We ran DFT (r2SCAN) on Ti8Ta6Al intermetallic in R-3 and found that its energy of formation is 0.0 eV/atom.
When Sc3SbTe2 in C2/c is calculated with DFT (r2SCAN), the energy of formation is -1.3 eV/atom.
When a 2D sheet of NbMo2Se4Te2 in Cm (thickness 1 layer) is calculated with N12 (remark: doubtful: it includes the strain energy of another functional's geometry), the energy of formation is -0.7 eV/atom.
When Lu2SiO5 in P21/c is calculated with SevenNet-l3i5 (machine-learned potential), the energy of formation is -3.4 eV/atom.
When CdGaAsS in R3m is calculated with PET-MAD-S 1.6 (machine-learned potential), the energy of formation is -0.6 eV/atom.
When ordered Li3Ba2Ta0.5Nb0.5N4 in C2 is calculated with DFT (PBEsol), the energy of formation is -1.0 eV/atom.
We ran HSE06+D3(BJ) on a 2D sheet of In6TeS2Se3 in Cm (thickness 1 layer) (remark: doubtful: it includes the strain energy of another functional's geometry) and found that its energy of formation is -0.5 eV/atom.
When NaH3Si2O6 in Fdd2 is calculated with DFT (LDA) (remark: doubtful: it includes the strain energy of another functional's geometry), the energy of formation is -2.4 eV/atom.
When lanthanum antimonide (La2Sb) in P4/nmm is calculated with hybrid DFT (HSE06) (remark: doubtful: it includes the strain energy of another functional's geometry), the energy of formation is -1.0 eV/atom. Experiment gives La2Sb (I4/mmm) a formation enthalpy of -293.8 kJ/mol (300 K, direct-reaction isoperibol calorimetry).
When Rb2GeF6 in P-3m1 is calculated with WC (remark: doubtful: it includes the strain energy of another functional's geometry), the energy of formation is -2.7 eV/atom.
When Li4SnPbS4Se2 in Cm is calculated with PBEsol+D3 (remark: doubtful: it includes the strain energy of another functional's geometry), the energy of formation is -0.9 eV/atom.
We ran SevenNet-l3i5 (machine-learned potential) on CsKSiF6 in F-43m and found that its energy of formation is -3.2 eV/atom.
When Sc3Ru2Ir intermetallic in P-3m1 is calculated with DFT (r2SCAN), the energy of formation is -0.8 eV/atom.
We ran DFT (PBEsol) on Rh4Cu intermetallic in R-3m and found that its energy of formation is 0.0 eV/atom.
We ran DFT (r2SCAN) on Zr6NbBi intermetallic in Amm2 and found that its energy of formation is -0.1 eV/atom.
We ran DFT (PBEsol) on MgCdSeTe in R3m and found that its energy of formation is -0.7 eV/atom.